[G0W0 from r2SCAN] CsMgScSe3 [Cmcm, No. 63]: calculated electronic energy gap Eg in the G0W0 approximation = 3.56 eV
[HSEsol] Mg3Zn5Mo8O31(O2) [Pm, No. 6]: bandgap calculated with spin–orbit coupling (SOC) = 4.66 eV, density = 4.45 g/cm3, energy above the convex hull of competing phases = 42 meV atom⁻¹
[hybrid DFT (HSE06)] In2GaAlAs4 [P2221, No. 17]: calculated smallest valence-to-conduction band separation at the same k-point = 1.16 eV, bandgap calculated with spin–orbit coupling (SOC) = 1.05 eV
[r2SCAN+rVV10] (0001) CaCdIn(OH)S3 surface [R-3m, No. 166]: ionization energy (IE) calculated with a semilocal XC functional = 7.05 eV, electron affinity (semilocal DFT) = 5.51 eV
[DFT (r2SCAN)] (110) cubic double perovskite strontium aluminum niobate surface: E_surf = 1.46 J m⁻²
[DFT (r2SCAN)] KSrHfTaN4 [P4/nmm, No. 129]: modulus of rigidity = 46 GPa, Young modulus = 119 GPa
[r2SCAN+rVV10] CuAu-ordered GaSb0.5As0.5: density = 5.49 g/cm3, energy above the convex hull of competing phases = 35 meV atom⁻¹, atomization energy per atom = 3.26 eV per atom
[a learned potential, on slabs that it relaxed and DFT didn't] Mo7S13 [Pmma, No. 51]: ⟨γ⟩_Wulff (MLIP-relaxed slabs, not DFT-relaxed) = 0.50 J m⁻², fractional contribution of the dominant facet family to the Wulff surface area, using MLFF-relaxed rather than DFT-relaxed slabs = 73 %, flatness of the Wulff polyhedron based on surface slabs relaxed only with a machine-learned force field = 4.8, Wulff shape elongation (MLIP-relaxed slabs, no DFT relaxation) = 1.22, sphericity of the equilibrium crystal shape from slabs relaxed with a machine-learning potential rather than DFT = 0.59
[DFT (r2SCAN)] Zr2Ir [I4/mcm, No. 140]: volume per atom = 20.4 Å³/atom
[DFT (r2SCAN)] MAX-phase chromium aluminum carbide: modulus of rigidity = 134 GPa, Young modulus = 317 GPa [expt.: shear modulus 105 GPa (polycrystal, ultrasonic speeds of sound), Young's modulus 282 GPa (polycrystal, parallel to compaction direction, sample density 4.94 g/cm3)]
[r2SCAN+rVV10] Zn2InGaSb2Te2 [P1]: shallow-donor binding energy in the hydrogenic effective-mass approximation = 4.7 meV, donor Bohr radius = 111.0 Å, total (electronic + ionic) dielectric constant ε0 for screening of a point charge = 13.9
[a hydrogen-like model (on r2SCAN+rVV10's band mass)] rock-salt rubidium fluoride [Fm-3m, No. 225], Ba dopant on a Rb site (remark: a hydrogen-like estimate): depth of the deepest CTL from the closest band edge (HSE06 hybrid functional) = 0.19 eV, HSE06 donor transition level of the dopant below the conduction-band minimum = 0.19 eV